Simulation summary

MgLa2FeSeS5 (P1, no. 1)
functional: MACE-MPA-0 (machine-learned potential)
volume: 21.3 Å³/atom

chloromagnesite (MgCl2)
functional: PBEsol+D3
volume: 21.3 Å³/atom
lab value: volume = 21.88 Å³/atom (diffraction)

TiNb5Co3Ni3 (Imm2)
functional: DFT (PBEsol)
volume: 13.6 Å³/atom

Sn6B3O9Br2Cl (R3)
functional: r2SCAN meta-GGA
volume: 19.1 Å³/atom